Calculated properties

Nb₂CN [P3m1] by r2SCAN meta-GGA → cell parameter a 3.033 Å, lattice parameter c 16.44 Å
BaPbNb2O6 [P4/mmm] by DFT (PBEsol) → cell parameter a 4.056 Å, lattice parameter c 8.128 Å, ρ_calc 7.778 g/cc, average nearest-neighbor distance 2.194 Å, average distance between Nb and its 6 nearest neighbours 2.029 Å
GaAlO₃ [R3̄], cadmium on the gallium site (Cd(Ga)), 1 in 8 by DFT (PBEsol) → cell parameter a 4.924 Å, lattice parameter c 13.36 Å, average distance from the dopant site to its 6 nearest neighbors 2.196 Å, relative change in volume per atom 2.366 %
MoWSSe3 [P3m1], Br substituting for Se (site 3 of 3), 1 in 12 by PBE+D3(BJ) → cell parameter a 3.238 Å, lattice parameter c 12.61 Å, average distance from the dopant site to its 3 nearest neighbors 2.608 Å, relative change in volume per atom -0.138 %
TiTa₃C₄ [Pmmm], scandium on the tantalum site (Sc(Ta)) (site 2 of 2), 1 in 12 by DFT (PBE) → cell parameter a 3.148 Å, b-axis length 4.447 Å, lattice parameter c 6.293 Å, average distance from the dopant site to its 6 nearest neighbors 2.264 Å, relative change in volume per atom 0.379 %
InAlAsSb [R3m], sulfur on the arsenic site (S(As)), 1 in 7 by DFT (PBEsol) → cell parameter a 4.307 Å, lattice parameter c 21.20 Å, average distance from the dopant site to its 4 nearest neighbors 2.595 Å, relative change in volume per atom -0.007 %
InGaAl2Sb4 [P222] by DFT (PBEsol) → cell parameter a 3.132 Å, b-axis length 7.782 Å, lattice parameter c 7.843 Å
Mg₄GeSiO₈ [Ima2], sodium on the magnesium site (Na(Mg)) (site 1 of 4), 1 in 8 by DFT (PBE) → cell parameter a 5.900 Å, b-axis length 8.437 Å, lattice parameter c 11.76 Å, average distance from the dopant site to its 6 nearest neighbors 2.222 Å, relative change in volume per atom 2.013 %
rhombohedral BaTiO3 [R3m], F substituting for O, 1 in 21 by r2SCAN meta-GGA → cell parameter a 5.680 Å, lattice parameter c 6.941 Å, average distance from the dopant site to its 2 nearest neighbors 2.211 Å, relative change in volume per atom -1.215 %
InAlN₂ [I4̄2d] by DFT (PBEsol) → cell parameter a 4.700 Å, lattice parameter c 9.206 Å
KNaTe [Pnma] by DFT (PBE) → cell parameter a 8.625 Å, b-axis length 5.139 Å, lattice parameter c 9.370 Å; vs experiment: a = 8.521, b = 5.134, c = 9.265 Å (diffraction, on the paper's own axes)
Sn₃GeSi₂ [P3m1] by DFT (PBEsol) → cell parameter a 4.265 Å, lattice parameter c 10.42 Å
InI [Cmcm] by DFT (PBEsol) → cell parameter a 4.740 Å, b-axis length 12.43 Å, lattice parameter c 4.670 Å, ρ_calc 5.837 g/cc, average nearest-neighbor distance 3.200 Å, separation of the closest pair of atoms 3.200 Å; vs experiment: a = 4.763, b = 12.781, c = 4.909 Å (diffraction, on the paper's own axes), density = 5.32 g/cm³
YInTe₂Cl₂ [Pc] by PBE+D3(BJ) → cell parameter a 7.368 Å, b-axis length 7.973 Å, lattice parameter c 7.686 Å, ρ_calc 4.407 g/cc, average nearest-neighbor distance 2.678 Å, β (conventional cell) 117.8 degrees
Ti₂MoNi [Fm3̄m] by DFT (PBEsol) → cell parameter a 6.080 Å
Pb₃Sn₂S₅ [C2/m] by DFT (PBE) → cell parameter a 13.94 Å, b-axis length 4.203 Å, lattice parameter c 10.29 Å, ρ_calc 6.447 g/cc, average nearest-neighbor distance 2.946 Å, β (conventional cell) 119.5 degrees
C15 TaCo2 [Fd-3m], Mn substituting for Co, 1 in 16 by DFT (PBE) → cell parameter a 6.733 Å, average distance from the dopant site to its 6 nearest neighbors 2.366 Å, relative change in volume per atom 0.512 %
In3GaSe4 [P3m1], Br substituting for Se (site 1 of 4), 1 in 16 by PBE+D3(BJ) → cell parameter a 3.976 Å, lattice parameter c 16.63 Å, average distance from the dopant site to its 3 nearest neighbors 2.821 Å, relative change in volume per atom 0.288 %
MgCd₃Zn₂S₆ [P3m1] by DFT (PBE) → cell parameter a 4.045 Å, lattice parameter c 19.99 Å
HgCdSTe [P3m1] by DFT (PBEsol) → cell parameter a 4.355 Å, lattice parameter c 7.167 Å, ρ_calc 6.667 g/cc, average nearest-neighbor distance 2.614 Å, separation of the closest pair of atoms 2.547 Å
Sb2SeTe2 [R3m] by PBE+D3(BJ) → cell parameter a 4.194 Å, lattice parameter c 29.04 Å
Ti2NCl [P-6m2] by DFT (PBE) → cell parameter a 2.995 Å, lattice parameter c 6.447 Å
Hg₂Zn₃Te₃Se₂ [Cm] by DFT (PBE) → cell parameter a 7.574 Å, b-axis length 4.389 Å, lattice parameter c 18.21 Å, ρ_calc 6.303 g/cc, average nearest-neighbor distance 2.635 Å, average distance between Te and its 4 nearest neighbours 2.729 Å
L21-Ni₂TiAl by DFT (PBEsol) → cell parameter a 5.826 Å; vs experiment: a = 5.87 Å (Cu2AlMn type (L21))
Fe₂SSe [P4/nmm], antimony on the selenium site (Sb(Se)), under +1.5% of biaxial strain in the (001) plane, 12.5% Sb by rev-vdW-DF2 (remark: doubtful) → cell parameter a 3.654 Å, lattice parameter c 10.44 Å, average distance from the dopant site to its 4 nearest neighbors 2.513 Å, relative change in volume per atom 1.371 %
Nb₃CN₂ [P6̄m2] by DFT (PBEsol) → cell parameter a 2.964 Å, lattice parameter c 8.540 Å
Cd4S3Se [Pmm2], Mn substituting for Cd (next to 4 S), 1 in 16 by r2SCAN meta-GGA → cell parameter a 4.188 Å, b-axis length 8.383 Å, lattice parameter c 5.914 Å, average distance from the dopant site to its 4 nearest neighbors 2.437 Å, relative change in volume per atom -0.969 %
Ti₆BSi₂ [P6̄2m] by DFT (PBE) → cell parameter a 6.789 Å, lattice parameter c 3.315 Å, ρ_calc 4.445 g/cc, average nearest-neighbor distance 2.503 Å, average distance between B and its 6 nearest neighbours 2.318 Å; vs experiment: a = 6.803, c = 3.337 Å (polycrystal, 295 K, X-ray diffraction)
Fe₂PtNi₉ [P3̄m1] by DFT (PBE) → cell parameter a 5.073 Å, lattice parameter c 6.195 Å, ρ_calc 10.04 g/cc, average nearest-neighbor distance 2.494 Å, average distance between Fe and its 12 nearest neighbours 2.524 Å
HfTiGe₂ [Amm2] by DFT (PBEsol) → cell parameter a 7.479 Å, b-axis length 3.802 Å, lattice parameter c 4.774 Å, ρ_calc 9.092 g/cc, average nearest-neighbor distance 2.638 Å, separation of the closest pair of atoms 2.605 Å
bct carbon [I4/mmm], substitutional phosphorus impurity (P(C)), 1 in 32 by DFT-LDA → cell parameter a 4.385 Å, lattice parameter c 2.513 Å, average distance from the dopant site to its 4 nearest neighbors 1.709 Å, relative change in volume per atom 4.175 %
HfRu, film, in (110) orientation,, about 11 Å thick by DFT (PBEsol) → cell parameter a 3.203 Å, b-axis length 4.529 Å, average nearest-neighbor distance 2.717 Å, geometric thickness (center to center of the outermost atoms) 9.086 Å